Computed values

## IrRuZnGa in F-43m, +1% biaxial strain in the (110) plane
CHGNet 0.3.0 (machine-learned potential) results
volume: 14.0 A^3/atom

## LuNbS4 in C2/c
r²SCAN results
m_e*: 0.40 m_0

## zircon-type ScVO4 in #141
HSE06 results
volume: 11.7 A^3/atom
measured: volume 11.79 Å³/atom (296 K, diffraction)

## CdGa2SiO6 in #187, lattice fixed to that of ZnGa2SiO6
rev-vdW-DF2 results
N(E) within ~0.2 eV of E_F: 0.075 states/eV per atom

## La3Cu2Ge4 in #12, +2.4% strain applied along the [100] axis
MACE-MPA-0 (machine-learned potential) results
volume: 23.1 A^3/atom

## CsK2Ag3C6 in #12
HSE06 results
calculated minimum direct energy gap: 3.789 eV
reciprocal of the direction-averaged inverse hole effective mass: 1.022 m_0

## CmPd3 in #221, +1.5% strain applied along the [110] axis
HSE06 results
calculated E_gap: 0.00 eV

## GaAl2S3 in #12
HSE06+D3 results
average S-site bond length (3 nearest neighbors): 2.324 Å

## cubic CaTiO3 in Pm-3m
MACE-MPA-0 (machine-learned potential) results
structural energy difference relative to the Pnma form: 66.09 meV per atom

## Ba2PtNi3 in #166, uniaxial strain ∥ [0001]: +2%, transverse dimensions constant
HSE06 results
N(E) within ~0.2 eV of E_F: 0.138 states/eV per atom
strain energy: 2.857 meV per atom
applied uniaxial stress (σ > 0 for tension): 2.352 GPa

## KLiCrO4 in #82, +1% equibiaxial strain in (001)
vdW-DF-C09 results
remark: doubtful
reciprocal of the direction-averaged inverse hole effective mass: 5.958 m_0

## WMoS2Se2 in #187
rev-vdW-DF2 results
volume: 19.2 A^3/atom